First-principles data

LiMnN2 (space group P63/mmc) by r²SCAN => formation energy -0.4 eV per atom
cubic Sc₄C₃ (space group No. 220) by HSE => net magnetic moment 0.0 μB per atom
cubic LaY₃ (space group No. 221) by PBEsol, at 300 K with vibrations => volume at 300 K with vibrations by PBEsol 32.12 Å³ per atom
orthorhombic ZnMn₂O₃ (space group No. 44) by r2SCAN+U => net magnetic moment 0.0 μB per atom
triclinic dipotassium dimolybdate (space group No. 2) by r2SCAN with independent particles and HSE06's gap => electronic permittivity by independent particles 3.69, Abbe number 26.6, spread of the onset of absorption between polarisations 0.15 eV, absorption coefficient at 589 nm 0.00 per μm
Sr2P2O7 (space group Pnma) by HSE => calculated band gap 7.0 eV
hexagonal WMo₂Se₄S₂ (space group No. 187) by r2SCAN+D4 => net magnetic moment 0.0 μB per atom
Zn4N2Te (space group I-4) by r²SCAN => volume 20 Å³ per atom
Al2TeSe4 (space group I4/m) by HSE => calculated band gap 2.2 eV
MnF3 (space group C2/c), temperature: 300 by r2SCAN+U => share of the heat-carrying phonons' scattering that is by four-phonon collisions at 300 K by the Boltzmann equation in r2SCAN+U 11 %, free path beyond which half of the heat is carried at 300 K by the Boltzmann equation in r2SCAN+U 9.9 nm
CrB-type niobium monoboride by r2SCAN+rVV10 => net magnetic moment 0.0 μB per atom
monoclinic dysprosium digermanate (space group No. 14), temperature: 300 by Boltzmann equation in PET-OMat, on a structure that the potential relaxed and DFT didn't => mean lattice thermal conductivity at 300 K by the Boltzmann equation in a learned potential 1.56 W/(m K), lattice thermal conductivity in its best direction at 300 K by the Boltzmann equation in a learned potential 1.80 W/(m K), lattice thermal conductivity in its worst direction at 300 K by the Boltzmann equation in a learned potential 1.40 W/(m K), ratio of the best direction's lattice thermal conductivity to the worst's at 300 K by the Boltzmann equation in a learned potential 1.29, mean lattice thermal conductivity with one isotope of each element at 300 K by the Boltzmann equation in a learned potential 1.56 W/(m K), mean width of the phonons, as a share of their frequency, at 300 K by the Boltzmann equation in a learned potential 3.3 %
hexagonal Ba₃Sr (space group No. 194) by linear response in PBEsol => electron-phonon coupling λ 0.44
Li2ScBi (space group Fm-3m) by GGA-PBEsol => net magnetic moment 0.0 μB per atom
Ba2CaTaO5(OH) (space group Cm) by DD-r2SCANH with spin-orbit coupling => excess of the least direct gap over the band gap by DD-r2SCANH 0.05 eV
orthorhombic Ag₂PbGeS₄ (space group No. 40) by HSE => calculated least direct gap 2.58 eV, density 5.53 g/cm³, energy above competing phases -3 meV/atom [experimental value: band gap = 1.68 eV (orthorhombic)]
orthorhombic ditantalum carbide (space group No. 58) by GGA-PBE => net magnetic moment 0.0 μB per atom
monoclinic BiHg₂F₅ (space group No. 8) by r²SCAN => density 8.26 g/cm³, cohesive energy 2.85 eV/atom
tetragonal SrMgGa₃ (space group No. 119) by r2SCAN, for the best-conducting or the mean polarisation => energy of the lowest plasmon for the best-conducting or the mean polarisation 12.52 eV
tetragonal LiGa₃ (space group No. 139) by GGA-PBE => formation energy -0.2 eV per atom
NiMn4S5 (space group I4/m) by r2SCAN+rVV10 => volume 16 Å³ per atom
triclinic HgHCO₃ (space group No. 2) by HSE06+D3 => formation energy -1.1 eV per atom
Ba2PtIrN2 (space group Pmmm) by r²SCAN => resistivity at 300 K of a square wire 8 nm wide in r2SCAN 5.7 μΩ cm
rhombohedral Ca₂TiTaN₄ (space group No. 166) by r²SCAN => formation energy -1.5 eV per atom
monoclinic LuO(OH)·H₂O (space group No. 4) by r2SCAN+D4 => volume 11 Å³ per atom
cubic ScCuBe₄ (space group No. 216) by r²SCAN => density 3.64 g/cm³, energy above competing phases 194 meV/atom, cohesive energy 3.88 eV/atom, states at Fermi level 0.63 per eV per atom
AgNbMoO6 (space group P21) by PBE0 => volume 13 Å³ per atom
hexagonal ZrBeSi (space group No. 194) by PBEsol, at 300 K with vibrations => volume at 300 K with vibrations by PBEsol 14.37 Å³ per atom
triclinic LiBeBO₃ (space group No. 2) by r²SCAN => calculated band gap 7.0 eV
tetragonal KAu₂P (space group No. 129) by HSE => calculated least direct gap 0.62 eV
hexagonal NdNi₄B (space group No. 191) by r²SCAN => volume 13 Å³ per atom [experimental value: volume = 12.74 Å³/atom (diffraction)]
tetragonal LaTaF₈ (space group No. 111) by DD-r2SCANH with spin-orbit coupling => excess of the least direct gap over the band gap by DD-r2SCANH 0.00 eV